monoclinic AlCl₂I (C2/m, monoclinic) / LDA (remark: doubtful: it relaxed to a cell whose proportions differ from the given one's by over 8%) / volume per atom: 30.4 Å³ per atom
tetragonal Al₂GaP₃ (I4̄m2, tetragonal), at a pressure of 1 GPa / PBE0 / calculated minimum direct energy gap: 3.272 eV
orthorhombic H₂Li₂OS (Pmn2₁, orthorhombic) / N12 / electron band mass: 0.60 m_0
trigonal Al₃PdRh₂ (P3̄m1, trigonal) / PBEsol / volume per atom: 13.5 Å³ per atom
Ta4W3Al (Pmmm) / r2SCAN / λ_ep: 0.349 / electronic mean free path ℓ at 300 K: 8.304 nm
MnSb2 (I4/mcm) / LDA / mean density of states in a window of roughly ±0.2 eV centred on E_F: 0.568 states/eV per atom / largest on-site spin moment: 3.242 μB [experiment: MnSb2 (Pnnm): ordered moment 2.7 μB (for Mn, 4 K, powder neutron diffraction)]
trigonal Cu₂GaO₄Sc (P3̄m1, trigonal), at a pressure of 4 GPa / r2SCAN / volume per atom: 11.6 Å³ per atom
orthorhombic RuSi₂Zr₂ (Immm, orthorhombic), uniaxially strained by +1% along [001], zero transverse strain / PBEsol (remark: without LO-TO splitting) / highest Γ-point phonon frequency: 443 cm⁻¹
1T-TaS2 (P-3m1) / vdW-DF3-opt1 / softest optical mode frequency at q = 0 (negative if unstable): 220.9 cm⁻¹
tetragonal FeLaSi₃ (I4mm, tetragonal) / PET-OMat-S (machine-learned potential) (remark: without LO-TO splitting) / highest Γ-point phonon frequency: 382 cm⁻¹
layered CoLiO₂ (R3̄m, rhombohedral), +1.2% [11̄00] uniaxial strain / r2SCAN+rVV10 / volume per atom: 7.9 Å³ per atom [experiment: unstrained CoLiO2 (R-3m): volume 8.06 Å³/atom (diffraction)]
Ga3AlP3Sb (R3m), on the lattice of Ga3AlAs3Sb / r2SCAN / softest optical mode frequency at q = 0 (negative if unstable): 52.20 cm⁻¹
monoclinic H₂O₄S (C2/c, monoclinic), at a pressure of 3 GPa / HSE06+D3(BJ) (remark: without LO-TO splitting) / highest Γ-point phonon frequency: 3103 cm⁻¹
MoCu (Pmma) / WC / mean density of states in a window of roughly ±0.2 eV centred on E_F: 0.750 states/eV per atom / average band velocity magnitude at E_F: 3.752 10⁵ m/s
AgLaZnIn2 (I4mm), on the lattice of MgLaZnIn2 / r2SCAN / phonon resistivity ρ_ph perpendicular to c at T = 300 K: 21.31 μΩ·cm / phonon-induced electrical resistivity in the c direction at 300 K: 34.89 μΩ·cm / λ_ep: 0.506 / electronic mean free path ℓ at 300 K: 6.389 nm
tetragonal As₂Ba₂MnO₂Zn₂ (I4/mmm, tetragonal) / r2SCAN+SOC / calculated energy gap: 0.00 eV
monoclinic AlInSe₃ (Cc, monoclinic) / rev-vdW-DF2 (remark: doubtful) / hole effective mass (harmonic mean over directions): 0.409 m_0
Ag2O3 (Fdd2) / DD-RSH-CAM+SOC / calculated energy gap: 2.23 eV
rhombohedral Au₃Cs₃P₂ (R3̄m, rhombohedral) / PBEsol+D3 / softest optical mode frequency at q = 0 (negative if unstable): 41.51 cm⁻¹
V8SiGe3 (P422) / r2SCAN / formation enthalpy: -0.28 eV/atom
Hf3Nb5Ru4 (I4/mmm) / PBEsol / volume per atom: 16.9 Å³ per atom
monoclinic Al₂As₂InSb (Pm, monoclinic), keeping the GaAl₂As₂Sb lattice / B1WC / calculated energy gap: 1.16 eV
cubic BiPd₄Sn (F4̄3m, cubic) / r2SCAN+SOC / mean density of states in a window of roughly ±0.2 eV centred on E_F: 0.905 states/eV per atom
ZnS (P3m1), +1% biaxial strain in the (10-10) plane / HSE06 / softest optical mode frequency at q = 0 (negative if unstable): 27.54 cm⁻¹
tetragonal Al₂GaInSb₄ (P4̄m2, tetragonal) / PBEsol (remark: doubtful) / lattice thermal conductivity κ_L along c at 300 K: 12.66 W/(m K)
tetragonal Sn₃V (I4/mmm, tetragonal) / LDA (remark: doubtful: it includes the strain energy of another functional's geometry) / formation enthalpy: 0.43 eV/atom
trigonal CN₄Ti₂ (P3̄m1, trigonal), keeping the Hf₂CN₄ lattice / HSE06 / calculated energy gap: 1.64 eV
orthorhombic Ag₂O₂S (Fdd2, orthorhombic) / TM (remark: doubtful: it includes the strain energy of another functional's geometry) / ΔE_mix vs. Fdd2 Ag₂O₃ and Fdd2 Ag₂S₃: 40.82 meV/atom
rhombohedral Hg₂Se₃TeZn₂ (R3m, rhombohedral) / PBEsol (remark: without LO-TO splitting) / highest Γ-point phonon frequency: 219 cm⁻¹
tetragonal BaNaNb₂O₆ (P4/mmm, tetragonal) / PBEsol / bulk modulus: 189 GPa
Ti2CSi (P63/mmc) / r2SCAN / calculated energy gap: 0.00 eV
cubic perovskite SrFeO3 (Pm-3m) / HISS / softest optical mode frequency at q = 0 (negative if unstable): 171.4 cm⁻¹